CsC4O2N2H3S (C2/m): calculated and measured properties

### Volume
| source | value | notes |
|---|---|---|
| DFT (r2SCAN) | 14.12 Å³/atom | calculated |
| experiment | 13.75 Å³/atom | 300 K, diffraction |